Within MACE-MPA-0 (machine-learned potential), TiNb3Li4 (Im-3m) (remark: without LO-TO splitting) is found to have a highest zone-center phonon of 473 cm⁻¹.
SnSi5Ge5C (Pm, no. 6) (-1% [100] uniaxial strain) was studied in PBEsol, where its density of states within about 0.4 eV of the Fermi level equals 0.124 states/eV per atom, its energy relative to the unstrained cell equals 0.768 meV/atom and its uniaxial stress, positive in tension equals -1.238 GPa.
Ga2PN (Ima2, no. 46) (ordered, space group Ima2) was studied in MACE-MPA-0 (machine-learned potential), where its energy relative to the P-4m2 order equals 8.889 meV/atom.
Within vdW-DF-cx, ZnSiPAs (R3m, no. 160) (-3% biaxial (0001) strain at constant perpendicular cell length) is found to have a density of states at the Fermi level of 0.319 states/eV per atom, a mean Fermi velocity of 4.845 10⁵ m/s, an energy relative to the unstrained cell of 20.38 meV/atom and a mean in-plane stress, positive in tension of -5.550 GPa.
LuNi2Si2 (I4/mmm) was studied in optB88-vdW (remark: without LO-TO splitting), where its highest zone-center phonon equals 422 cm⁻¹.
Within MACE-MPA-0 (machine-learned potential), Zn2STe (P3m1, no. 156) is found to have a lowest optical phonon at the zone centre (negative if imaginary) of 53.36 cm⁻¹.
Within r2SCAN, MgCdS2 (R-3m, no. 166) is found to have a lattice constant a of 3.772 Å, a lattice constant c of 18.50 Å, a density of 4.390 g/cm³, a mean distance to the nearest neighbour of 2.645 Å, a shortest distance from Cd to its first shell of neighbours of 2.717 Å and a longest distance from Cd to its first shell of neighbours of 2.717 Å.
Within LDA, Sr2LaNbO6 (Amm2, no. 38) is found to have a density of 4.996 g/cm³, a mean distance to the nearest neighbour of 2.072 Å, a lattice constant a of 8.052 Å, a lattice constant b of 6.227 Å, a lattice constant c of 6.670 Å and a mean distance from the La site to its 6 nearest neighbours of 2.329 Å.
Fe2CoPtNi4 (Pmmm, no. 47) was studied in optB88-vdW, where its density of states within about 0.2 eV of the Fermi level equals 0.683 states/eV per atom, its spin polarisation near the Fermi level equals -46.78 % and its largest spin moment on one atom equals 2.798 μB.
rock-salt ZrN (Fm-3m) was studied in r2SCAN (remark: without LO-TO splitting), where its highest zone-center phonon equals 487 cm⁻¹.
ZrO2 (P42/nmc) was studied in LAK, where its volume equals 11.7 Å³ per atom. As measured, it has a volume of 11.13 Å³/atom (diffraction).
TaCuAl2 (I-4m2, no. 119) was studied in EAM (force field) (remark: doubtful: it relaxed to a cell whose proportions differ from the given one's by over 8%; without LO-TO splitting), where its highest zone-center phonon equals 300 cm⁻¹.
Within PBEsol+D3(BJ), Se (P3121) is found to have a bulk modulus of 43 GPa. When it is measured, the bulk modulus is 8.3 GPa (298 K).
Within SevenNet-l3i5 (machine-learned potential), Ta4Co6RhCu (Cm, no. 8) ((100)-plane biaxial strain: -0.8%) is found to have an energy relative to the unstrained cell of 1.485 meV/atom and a mean in-plane stress, positive in tension of -2.285 GPa.
Si5Ge4Sn (R3m, no. 160) (2 GPa) was studied in LDA, where its theoretical band gap equals 0.00 eV.
Within PBEsol, Nb2CAs MAX phase ((0001)-plane biaxial strain: +0.75%) is found to have a density of states within about 0.2 eV of the Fermi level of 0.347 states/eV per atom, an energy relative to the unstrained cell of 1.316 meV/atom and a mean in-plane stress, positive in tension of 2.371 GPa.